First-principles data

HfTiO4 (hafnium titanate) (I41/a) was studied in MACE-MPA-0 (machine-learned potential), where its volume equals 10.9 Å³/atom.
Within MACE-MPA-0 (machine-learned potential), TiSe2O6 (P21/c) is found to have a volume of 15.2 Å³/atom. Experimentally, TiSe2O6 (P21/c) has a volume of 13.75 Å³/atom (diffraction).
Within PET-OMAD-S (machine-learned potential), alpha-vanadium pentoxide is found to have a volume of 12.8 Å³/atom. In experiments on it, the volume is 12.80 Å³/atom (292 K, diffraction).
Within PET-MAD-S 1.6 (machine-learned potential), In4AlP2As3 (I-4m2) is found to have a volume of 26.2 Å³/atom.
Within GGA-PBEsol, NaAuSe (P63/mmc) is found to have a volume of 22.6 Å³/atom.
RbAuC2N2 (R-3) was studied in GGA-PBE, where its volume equals 27.3 Å³/atom. Experiment gives RbAuC2N2 (C2/c) a volume of 22.07 Å³/atom (diffraction).
Within SevenNet-l3i5 (machine-learned potential), CoPd (P4/mmm) is found to have a volume of 13.5 Å³/atom.
HfZrSi2 (P21/m) was studied in PET-OMat-S (machine-learned potential), where its volume equals 17.4 Å³/atom.
AlIn5P5As (P1) was studied in PET-OMAD-S (machine-learned potential), where its volume equals 24.9 Å³/atom.
In2Ga4As3N3 (Cm) was studied in PET-OMat-S (machine-learned potential), where its volume equals 18.6 Å³/atom.
NbSSe (R3m) was studied in PBE+D3(BJ), where its volume equals 19.6 Å³/atom.
Within MACE-MPA-0 (machine-learned potential), Rb3Ge3Br2ClI6 (Cm) is found to have a volume of 42.6 Å³/atom.
TiO2 (titanium dioxide) (P3221) was studied in SevenNet-0 (machine-learned potential), where its volume equals 20.1 Å³/atom. When TiO2 (P42/mnm) is measured, the volume is 10.40 Å³/atom (diffraction).
Within SevenNet-l3i5+D3(BJ) (machine-learned potential), cubic Ag2O (Pn-3m) is found to have a volume of 18.3 Å³/atom. In experiments on Ag2O (Pn-3m), the volume is 17.50 Å³/atom (diffraction).
Within PET-OMat-S (machine-learned potential), NiAs-type CrTe (P63/mmc) is found to have a volume of 23.3 Å³/atom. In the lab, CrTe (P63/mmc) shows a volume of 21.31 Å³/atom (diffraction).
Within r²SCAN, Rb2KF3 (C2/c) is found to have a volume of 21.2 Å³/atom.